Calculated properties

Calculations on the (100) surface plane of ScTaB$_2$ (space group Pmn2$_1$) (t$_{film}$ = 4.7 Å) with PBEsol yield a workfunction of 3.70 eV. Calculations on the (100) surface plane of TaAsP (space group C2/m) (t$_{film}$ = 4.0 Å) with PET-OMat-S (machine-learned potential) yield a surface energy γ of 0.90 J m-2. Experimentally, CoSi2 (Fm-3m) has a work function of 4.77 eV (photoemission in ultrahigh vacuum). Calculations on the (110) surface plane of fluorite-type cobalt disilicide (space group Fm$\bar{3}$m) (t$_{film}$ = 7.5 Å) with LDA yield a workfunction of 5.19 eV. With PBEsol, we obtain for the (10-10) surface of PtTe2 (space group P-3m1) (10.5 Å film) a mean NN distance of 2.640 Å, a geometric slab thickness excluding atomic radii of 9.032 Å and a shortest interatomic distance of 2.633 Å. Calculations on a neutral Nb vacancy in NbCo2Al (space group P4/mmm) (32-atom cell, from the pure elements) with MACE-MPA-0 (machine-learned potential) yield a defect formation enthalpy ΔH$_f$ of 2.36 eV. Calculations on HfSn2S5Se (space group Cm) with HSE06@PBE yield a theoretical min. direct gap of 1.928 eV. With PET-OMat-S+D3(BJ) (machine-learned potential), we obtain for a phosphorus-on-sulfur substitution in molybdenite (molybdenum(IV) sulfide) (space group P6$_3$/mmc) (+1.5% biaxial strain in the (0001) plane, 1/16 doping) a ΔE$_{sub}$ of 1.52 eV. Calculations on the (11$\bar{2}$0) surface plane of In$_3$NAs$_2$ (space group P3m1) (t$_{film}$ = 6.0 Å) with MACE-MPA-0 (machine-learned potential) yield a surface energy γ of 0.38 J m-2. With HSE03, we obtain for Te$_2$Se (space group C2) a theoretical VBM–CBM gap of 0.40 eV. With PBEsol, we obtain for V2RuCoGe2 (space group Pmn21, no. 31) a lattice constant a of 3.780 Å, a b-axis length of 5.976 Å, a c-axis length of 7.069 Å, a ρ of 8.468 g/cm³, a mean NN distance of 2.423 Å and a shortest interatomic distance of 2.346 Å. Calculations on the (0001) surface plane of dhcp aluminium (t$_{film}$ = 11.8 Å) with SCAN yield a density of states within about 0.2 eV of the Fermi energy of 0.462 states/eV per atom. When GdOBr (P4/nmm) is measured, a = 3.895, c = 8.116 Å. Calculations on PbFCl-type gadolinium oxide bromide (space group P4/nmm) with PBE yield a lattice constant a of 3.900 Å and a c-axis length of 9.137 Å.